Formula  Space group  System  Method  Remark  Result  expt.
HfMoSe₆Zr  R3, #146  -  HSE06+D3(BJ)  doubtful: it includes the strain energy of another functional's geometry  formation energy per atom -1.12 eV atom⁻¹  -
ClCsGeO₆  P312, #149  uniaxial strain ε = -0.8% along [112̄0]  DFT-PBEsol  doubtful  harmonic average of the effective mass of holes over crystal directions 5.158 m0  -
thiospinel NiRh₂S₄  -  -  DFT-PBEsol  -  cell parameter a 9.580 Å; density ρ 5.934 g/cm3; average distance from each atom to its closest neighbor 2.211 Å  a = 9.71 Å (cubic spinel, ceramic, X-ray diffraction)
SbP5  Cm  -3% biaxial strain in the (001) plane  r²SCAN+D3(BJ)  -  volume per atom 19.6 Å³/atom  -